Calculated properties

## Rb2GeSe3 (C2/m)
DFT (PBEsol) results
lattice constant a: 13.88 Å
lattice constant b: 7.070 Å
lattice constant c: 9.985 Å
density: 3.950 g/cm³
mean distance to the nearest neighbour: 2.695 Å
β of the conventional cell: 124.5 °
lab value: a = 13.885, b = 7.133, c = 9.984 Å (X-ray diffraction, on the paper's own axes)

## hexagonal Ni2In (P63/mmc)
LDA (VWN) results
density of states within about 0.2 eV of the Fermi level: 0.686 states/eV per atom

## ScTa (#164)
DFT (PBEsol) results
energy of formation: 0.22 eV per atom

## Li5PS4Cl2 (Amm2), +1.5% uniaxial strain along [010]
DFT-LDA results
mean electron mass: 1.19 electron masses

## LiCuH2 (R-3m), started as C2/m
MACE-MPA-0 (machine-learned potential) results
elastic Debye temperature: 378.6 K

## KLaHf2O6 (#225)
SevenNet-l3i5 (machine-learned potential) results
volume: 14.1 Å³ per atom

## Sc (#166)
DFT (PBEsol) results
density of states within about 0.2 eV of the Fermi level: 1.847 states/eV per atom
mean Fermi velocity: 2.079 10⁵ m/s
energy relative to the hcp structure: 12.06 meV/atom

## Ba2EuGd4O9 (R3)
PBE+U results
lattice constant a: 6.149 Å
lattice constant c: 25.96 Å

## LaV2BiO6 (R32)
DFT (PBEsol) results
volume: 11.6 Å³ per atom

## PbSnTe2 (#123)
vdW-DF results
remark: without LO-TO splitting
top optical phonon: 63 cm⁻¹
lab value: Pb0.5Sn0.5Te (alloy, cubic rocksalt, Fm-3m): highest zone-centre phonon 41.13 cm⁻¹ (300 K, inelastic neutron scattering)

## ZnSiO3 (#8), ε_[001] = -2%, uniaxial
PBE+D3 results
remark: doubtful
hole mass (harmonic mean over directions): 1.397 m_e

## HfSnO4 (#65), biaxially strained by -0.8% in the (100) plane
PET-OMat-S (machine-learned potential) results
volume: 12.5 Å³ per atom

## SrCuP (#194)
DFT (PBEsol) results
lattice constant a: 4.060 Å
lattice constant c: 8.433 Å
density: 5.026 g/cm³
mean distance to the nearest neighbour: 2.613 Å
lab value: a = 4.146, c = 8.376 Å (X-ray diffraction)

## ordered Hf0.75Zr0.25O2 (#38), under +2.25% shear between [010] and [100]
DFT (PBEsol) results
calculated smallest direct gap: 4.319 eV

## TiSiO4 (#173), cell parameters taken from GeSiO4
DFT (PBE) results
remark: doubtful
calculated band gap: 4.23 eV

## HfVTi2O8 (P422)
DFT (PBEsol) results
energy of formation: -2.97 eV per atom